crystal & symmetry & case & measured & theory & remark & result \\
\hline
ordered Cd$_{0.5}$Zn$_{0.5}$Se & P3m1 & neutral $\mathrm{Vac_{Se}}$ (next to 4 Cd), 32-atom supercell & undoped Cd0.5Zn0.5Se (alloy, F-43m): band gap 2.1 eV (experimental value quoted from Adachi's 2009 compilation) & PBEsol & - & calculated widest gap near the Fermi level 1.043 eV; calculated gap between filled and empty levels 1.043 eV \\
MgCd3Zn4O8 & Cm & neutral Zn vacancy (site 1 of 3), 32-atom cell & - & HSE06+D3(BJ)-ATM & - & calculated widest gap near the Fermi level 1.271 eV; calculated gap between filled and empty levels 0.177 eV; net spin moment of the cell 2 μB; largest spin moment on one atom 0.509 μB \\
CaHfO2F2 & R3m & - & - & LDA & - & calculated widest gap near the Fermi level 5.435 eV; calculated gap between filled and empty levels 5.435 eV \\
Cd2YBiO4Br2 & Pm & S substituting for Br (2-fold site), 25% S & - & PBE0@PBE & - & calculated widest gap near the Fermi level 2.797 eV; calculated gap between filled and empty levels 1.405 eV; net spin moment of the cell 1 μB; largest spin moment on one atom 0.293 μB \\
RbLaO$_{2}$ & R$\bar{3}$m & $\mathrm{N_{O}}$, 1 out of 14 & - & PBE & - & calculated widest gap near the Fermi level 2.221 eV; calculated gap between filled and empty levels 0.392 eV \\
PbSi$_{2}$C$_{3}$ & Imm2 & $\mathrm{P_{Si}}$, 1 out of 10 & - & r2SCAN & - & calculated widest gap near the Fermi level 0.634 eV; calculated gap between filled and empty levels 0.000 eV \\
marcasite RuP$_{2}$ & - & $\mathrm{Co_{Ru}}$, with 12.5% cobalt & undoped RuP2 (Pnnm): optical gap 1.0 eV (298 K, approximate, sintered sample, diffuse reflectance) & HSE06 & - & calculated widest gap near the Fermi level 1.004 eV; calculated gap between filled and empty levels 1.004 eV; net spin moment of the cell 1 μB; largest spin moment on one atom 1.032 μB \\
ordered Mg$_{0.5}$Hg$_{0.5}$Se & P3m1 & - & - & PBE0 & - & calculated widest gap near the Fermi level 1.823 eV; calculated gap between filled and empty levels 1.823 eV \\
MgP$_{2}$SnS$_{6}$ & - & $\mathrm{Si_{P}}$ in a sheet, 1 out of 6 & - & PBEsol & - & calculated widest gap near the Fermi level 1.577 eV; calculated gap between filled and empty levels 0.000 eV \\
Bi2GeO5 & Cmc21 & Sb substituting for Ge, 1 in 4 & Bi2GeO5 (orthorhombic, Cmc21): optical gap 3.35 eV (powder, nanostructure, from absorption edge near 370 nm, nanosheet microflowers, UV-vis diffuse reflectance) & PBE & - & calculated widest gap near the Fermi level 1.331 eV; calculated gap between filled and empty levels 0.375 eV \\
ordered Cd$_{0.5}$Zn$_{0.5}$S & P3m1 & - & - & GLLB-SC & - & calculated widest gap near the Fermi level 2.668 eV; calculated gap between filled and empty levels 2.668 eV \\
Rb$_{2}$GeSe$_{3}$ & C2/m & $\mathrm{I_{Se}}$ (site 1 of 3), with 16.7% iodine & - & r2SCAN & doubtful & calculated widest gap near the Fermi level 0.534 eV \\
SnSi$_{5}$C$_{6}$ & P3m1 & - & - & HSE06@PBE & - & calculated widest gap near the Fermi level 1.587 eV; calculated gap between filled and empty levels 1.587 eV \\
tetragonal perovskite SrHfO$_{3}$ & - & $\mathrm{Y_{Sr}}$, 1 out of 6 & undoped SrHfO3 (cubic perovskite, Pm-3m): band gap 6.1 eV & rSCAN & - & calculated widest gap near the Fermi level 4.893 eV; calculated gap between filled and empty levels 0.000 eV \\
ordered CdS$_{0.5}$Se$_{0.5}$ & R3m & - & - & PBEsol & - & calculated widest gap near the Fermi level 0.568 eV; calculated gap between filled and empty levels 0.568 eV \\
tetragonal HfO$_{2}$ & - & $\mathrm{F_{O}}$, 1 out of 16 & undoped HfO2 (amorphous): band gap 5.7 eV (electron energy loss spectroscopy) & LDA & - & calculated widest gap near the Fermi level 4.485 eV; calculated gap between filled and empty levels 0.000 eV \\
CdZn$_{2}$S$_{2}$Se & P3m1 & - & - & PBE0@PBE & - & calculated widest gap near the Fermi level 3.031 eV; calculated gap between filled and empty levels 3.031 eV \\
ordered In$_{1.5}$Ga$_{0.5}$O$_{3}$ & R3 & $\mathrm{Zn_{Ga}}$, 1 out of 4 & - & PBE & - & calculated widest gap near the Fermi level 1.014 eV; calculated gap between filled and empty levels 0.000 eV \\
ScZnInO$_{4}$ & R3m & neutral $\mathrm{O_{i}}$, +3% biaxial strain in the (0001) plane, 28-atom supercell & - & r²SCAN0 & - & calculated widest gap near the Fermi level 4.279 eV; calculated gap between filled and empty levels 4.279 eV \\
Zn$_{6}$SSe$_{5}$ & P3m1 & - & - & PBE+D3(BJ) & - & calculated widest gap near the Fermi level 1.437 eV; calculated gap between filled and empty levels 1.437 eV \\
Mg$_{2}$SnGeO$_{6}$ & R3 & $\mathrm{Sb_{Mg}}$ (site 2 of 2), 1 out of 8 & - & PBEsol & - & calculated widest gap near the Fermi level 1.817 eV; calculated gap between filled and empty levels 0.000 eV \\
CuPt-ordered In$_{0.5}$Ga$_{0.5}$P & - & - & band gap 1.85 eV (CuPt-ordered, 298 K, ordered alloy, smallest gap observed) & PBE0@PBE & - & calculated widest gap near the Fermi level 2.104 eV; calculated gap between filled and empty levels 2.104 eV \\
MgCdHg$_{2}$Se$_{4}$ & Pmm2 & - & - & r2SCAN & - & calculated widest gap near the Fermi level 0.575 eV; calculated gap between filled and empty levels 0.575 eV \\
Y$_{2}$InN$_{3}$ & P$\bar{3}$m1 & - & - & HSE06@PBE & - & calculated widest gap near the Fermi level 2.425 eV; calculated gap between filled and empty levels 2.425 eV \\
Ga$_{2}$AlP$_{3}$ & C2/m & - & - & PBE & - & calculated widest gap near the Fermi level 0.758 eV; calculated gap between filled and empty levels 0.758 eV \\
ordered WS$_{1.5}$Se$_{0.5}$ & P3m1 & - & - & GFN1-xTB (tight binding) & - & calculated widest gap near the Fermi level 1.577 eV; calculated gap between filled and empty levels 1.577 eV \\
WMoO6 & P4mm & - & - & BLYP & - & calculated widest gap near the Fermi level 0.251 eV; calculated gap between filled and empty levels 0.251 eV \\
MgZn5S3Se3 & P3m1 & In substituting for Zn (site 1 of 5), 1 in 15 & - & LDA & doubtful: the moment doesn't fit the electron count, so bands are partly filled on this k-mesh & calculated widest gap near the Fermi level 1.314 eV; calculated gap between filled and empty levels 0.000 eV \\
ordered Hf$_{0.5}$Zr$_{0.5}$O$_{2}$ & P2$_{1}$/m & neutral $\mathrm{Vac_{Hf}}$, 24-atom supercell & - & PBE & doubtful & calculated widest gap near the Fermi level 3.495 eV \\
WMo$_{3}$Se$_{2}$Te$_{6}$ & Pm & neutral $\mathrm{Se_{Te}}$ (site 1 of 6), 24-atom supercell & - & HSE06 & - & calculated widest gap near the Fermi level 1.215 eV; calculated gap between filled and empty levels 1.215 eV \\
SnPtS$_{4}$ & P3m1 & - & - & PBE+D3(BJ) & - & calculated widest gap near the Fermi level 0.707 eV; calculated gap between filled and empty levels 0.707 eV \\
AlOCl & Pmmn & $\mathrm{P_{O}}$, 1 out of 8 & - & PBE+D3 & - & calculated widest gap near the Fermi level 3.081 eV; calculated gap between filled and empty levels 0.196 eV \\